DFT results

V5Cr3 (R32, rhombohedral) / SevenNet-0 (machine-learned potential) / heat of formation: -0.14 eV per atom
In2Ga4AlP7 (Imm2, orthorhombic) / HISS / computed energy gap: 2.35 eV
InGa3AlAs2Sb3 (Cm, monoclinic), at 3 gigapascals / PET-MAD-S 1.6 (machine-learned potential) / average volume per atom: 26.1 Å³ per atom
TiVWCo (Imm2, orthorhombic) / HSEsol / computed energy gap: 0.00 eV
CoAsS4 (C2/m, monoclinic) / vdW-DF2 / lowest Γ-point phonon frequency excluding acoustic modes (imaginary reported as negative): 109.5 cm-1
Ti2HfNbRu4 (P4/mmm, tetragonal) / HSEsol+SOC / average volume per atom: 14.9 Å³ per atom
Hf2CoPtGe2 (P3m1, trigonal) / MACE-MPA-0 (machine-learned potential) (remark: without LO-TO splitting) / highest phonon wavenumber at q = 0 (without LO–TO splitting): 221 cm-1
MgSc2GeN4 (I-42m, tetragonal), with the lattice vectors of MgSc2SiN4 / r2SCAN (remark: without LO-TO splitting) / highest phonon wavenumber at q = 0 (without LO–TO splitting): 735 cm-1
ThCr2Si2-type SrRh2As2 / PBEsol (remark: without LO-TO splitting) / highest phonon wavenumber at q = 0 (without LO–TO splitting): 249 cm-1
γ-lithium metaaluminate / r²SCAN+D3(BJ)-ATM / average volume per atom: 10.3 Å³ per atom; vs measured: volume = 10.43 Å³/atom (345 K, diffraction)
Ta3W2Cu (P4/mmm, tetragonal) / vdW-DF-C09 / N(E) within ~0.2 eV of EF: 0.915 states/eV per atom
N2S3O (Cc), at 4 GPa / r²SCAN+D3(BJ) / lowest Γ-point phonon frequency excluding acoustic modes (imaginary reported as negative): 82.18 cm-1
WVSi4 (P4/nmm, tetragonal) / HSE06 / N(E) within ~0.4 eV of EF: 0.233 states/eV per atom
Zn3Sn3Sb4P2 (Cm, monoclinic) / HSE06 (remark: doubtful: it includes the strain energy of another functional's geometry) / excess enthalpy over a mechanical mixture of R3m ZnSnP2 and R3m ZnSnSb2: 26.55 meV per atom
Ge3C (R3m, rhombohedral) / GFN1-xTB (tight binding) (remark: without LO-TO splitting) / highest phonon wavenumber at q = 0 (without LO–TO splitting): 509 cm-1
CsRbPtH2 (R3m, rhombohedral) / SevenNet-l3i5 (machine-learned potential) (remark: doubtful: it relaxed to a cell whose proportions differ from the given one's by over 8%) / Voigt–Reuss–Hill shear modulus: 5.25 GPa / VRH-averaged elastic modulus E: 13.86 GPa / C11: 15.81 GPa / C12: 7.95 GPa / C13: 10.65 GPa / C33: 35.06 GPa
VCr3W2 (Amm2, orthorhombic) / PBEsol / average volume per atom: 13.0 Å³ per atom
VF2Cl2 (P2/c) / rVV10 / net spin moment: 0.20 μB per atom
CaMg2PdPt (Cmcm, orthorhombic) / PET-MAD-S 1.6 (machine-learned potential) (remark: without LO-TO splitting) / highest phonon wavenumber at q = 0 (without LO–TO splitting): 337 cm-1
ScAt3 (Cmcm, orthorhombic) / rVV10 (remark: without LO-TO splitting) / highest phonon wavenumber at q = 0 (without LO–TO splitting): 208 cm-1
CsRbBr2 (P4/mmm, tetragonal) / LDA / heat of formation: -2.18 eV per atom
vanadium(IV) selenide (VSe2) (P6_3/mmc, hexagonal), with the lattice vectors of VS2 / r²SCAN-L / net spin moment: 0.30 μB per atom
Sb4O2S2TeSe (Cm), -2% uniaxial strain along [010] / rVV10 / strain energy: 2.473 meV per atom / uniaxial stress σ (positive in tension): -1.569 GPa
GeSb2S2Te2 (R3m) / M06-SX / computed direct gap Eg,dir: 0.221 eV